crystal; symmetry; case; functional; volume per atom [Å³/atom]; observed
Hf3S3Se2Te; P3m1; -; rev-vdW-DF2; 24.1; -
ZrMo2SiC4; P3m1, trigonal; +0.5% (11-20) biaxial strain; r²SCAN; 13.0; -
BaCuNiF6; C2; -; PBEsol; 15.2; -
InGa2; I4/mmm, tetragonal; -; LDA; 20.1; -
TiPtS3Te; P3m1, trigonal; -; rev-vdW-DF2; 20.7; -
CoIn4; Im-3m, cubic; -; MS0; 22.7; -
NiV2Si2; P4/mbm; -; PBEsol; 12.3; -
Ga4BN4As; R3m, rhombohedral; -; rev-vdW-DF2; 12.8; -
RhN2 (rhodium pernitride); Pnnm, orthorhombic; -; PBEsol; 9.0; -
C8H4N2; P21/c, monoclinic; external pressure of 4.5 GPa; HSE06+D3; 9.2; C8H4N2 (P21/c) at ambient pressure: volume = 11.77 Å³/atom (293 K, diffraction)
CoPd5; C2/m; -; EAM (force field); 14.2; -
HgSnS; P3m1, trigonal; -; MS2; 25.0; -
Ta4CrFe3; I4/mmm, tetragonal; I4/mmm ordering, 42% unlike pairs; PBEsol; 13.9; -
Y3FeGa5; P-62m, hexagonal; -; SOGGA; 18.6; -
beta-PbO; Pbcm; at 2 GPa; rev-vdW-DF2; 18.3; PbO (Pbcm) at ambient pressure: volume = 19.30 Å³/atom (diffraction)
Ti4CO2N; P4/mmm, tetragonal; -; MACE-MPA-0 (machine-learned potential); 9.8; -